Computed values

PBEsol gives WRh5(10-10) surface in P-62m (8.1 Å slab) a calculated band gap of 0.00 eV.

HSE06 predicts that SrB2C2(1 0 0) surface in P4/mbm (10.8 Å slab) has a calculated band gap of 0.76 eV.

M06-SX gives AgAuSnTiTe4 in C2 a calculated band gap of 0.71 eV.

HSE06 gives W3MoCr2(1 0 1) surface in P4/mmm (8.7 Å slab) a calculated band gap of 0.00 eV.

HSE06 predicts that the (110) surface of YScAuAg in F-43m (9.8 Å film) has a calculated band gap of 0.00 eV.

HSEsol gives FeNi5(0 1 0) surface in Cmmm (15.6 Å slab) a calculated band gap of 0.00 eV.

LDA gives Mn5Ir(10-10) surface in P-62m (7.6 Å slab) a calculated band gap of 0.00 eV.

HISS+SOC gives a (11-20) film of GaAl3P3As (about 10 Å thick (on the ordered crystal's own axes)) a calculated band gap of 2.58 eV.

PBEsol+DMFT gives the (110) surface of Ti5Zn4Al in P4/mmm (4.0 Å film) a calculated band gap of 0.00 eV.

r²SCAN+rVV10 gives a nanosheet of KOsOBr4 in C2/m (layer number N = 1) a calculated band gap of 0.00 eV.

HSE06 gives Ni2AgIn2(11-20) surface in P3m1 (4.3 Å slab) a calculated band gap of 0.00 eV.

HSE12s predicts that SrAgAl2Si(0 1 0) surface in Imm2 (10.9 Å slab) has a calculated band gap of 0.00 eV.

HSE06 gives Mg6Rh2Pd in P-3m1 a calculated band gap of 0.00 eV.

HISS gives Ni2SeS3 in P-3m1 a calculated band gap of 0.00 eV.

HISS gives SrAu2ZnSn(1 0 0) surface in I-4m2 (8.8 Å slab) a calculated band gap of 0.00 eV.

HSE06 gives Hf2Zr4PtAu3Ni2Al6 in Cm a calculated band gap of 0.00 eV.

rMS-RPBEl gives SnGeSi4C4 in Cm a calculated band gap of 0.00 eV.

PBEsol+DMFT gives CrIr(1 0 0) surface in Cmmm (5.7 Å slab) a calculated band gap of 0.00 eV.

r2SCAN gives SrCd6Ag4 in P-6m2 a calculated band gap of 0.00 eV.

HSE06 gives Cd2Zn3S4Se(1 0 0) surface in Imm2 (7.9 Å slab) a calculated band gap of 2.87 eV.

HSE06 predicts that Ru2CoNi2Al3(11-20) surface in R3m (4.1 Å slab) has a calculated band gap of 0.00 eV.

r2SCAN predicts that Mg2Pd(1 0 0) surface in I4/mcm (12.6 Å slab) has a calculated band gap of 0.00 eV.

WC gives LuVO3 perovskite a calculated band gap of 0.00 eV.

mBJ gives YScIn4N6 in C2/m a calculated band gap of 1.64 eV.

HSE06 predicts that RuAl6Si2 in P-62m has a calculated band gap of 0.00 eV.

mBEEF gives Ag2GeS3 in Imm2 a calculated band gap of 0.26 eV. When Ag2GeS3 (Cmc21) is measured, the band gap is 2.04 eV (powder, UV-vis diffuse reflectance).

PBE0@PBE predicts that CdZn2Se3 in P3m1 has a calculated band gap of 2.40 eV.

HSE06 gives W2Mo5(0 0 1) surface in I4/mmm (11.0 Å slab) a calculated band gap of 0.00 eV.

PBEsol+DMFT predicts that MgPt2Ni(1 0 0) surface in I4/mmm (3.9 Å slab) has a calculated band gap of 0.00 eV.

PBEsol+DMFT gives GdCr2Si2 in I4/mmm (remark: 4f levels left out) a calculated band gap of 0.00 eV.

r²SCAN+rVV10 predicts that RhNi3 in Pm-3m has a calculated band gap of 0.00 eV.

HSEsol predicts that 2H-SiGe has a calculated band gap of 0.91 eV. Measurements on Si0.5Ge0.5 (alloy, amorphous) find an optical gap of 1.43 eV (film, hydrogenated a-Si,Ge:H, about 50 at.% Ge, magnetron sputtered, Tauc plot).